How well do first-principles methods describe C5H12Cl2N4OZn (P-1)?

Volume: calculated: r2SCAN+D3(BJ) 10.29 Å³/atom; PET-OMat-S+D3(BJ) (machine-learned potential) 10.43 Å³/atom; HSE06+D3(BJ) 10.59 Å³/atom; rVV10 10.32 Å³/atom; DFT-LDA 9.493 Å³/atom; r2SCAN+rVV10 10.18 Å³/atom | measured: 11.14 Å³/atom (100 K, diffraction)